With DFT-LDA, we obtain for SnAg3NaSe4 in P-43m a mean atomic volume of 28 Å3/atom.
Calculations on CoMnZrGe in F-43m (biaxial ε∥ = -3%, (001) plane) with B3LYP+SOC yield a mean atomic volume of 13 Å3/atom.
With DFT-LDA, we obtain for ScYCTe in P-6m2 (same cell size and shape as YScCSe) a N(E) within ~0.2 eV of EF of 0.213 states/eV per atom.
Calculations on φ-In2Ag (biaxial ε∥ = -3%, (001) plane) with DFT (PBEsol) yield a mean atomic volume of 21 Å3/atom. Measurements on unstrained In2Ag (I4/mcm) find a volume of 22.17 Å³/atom (diffraction).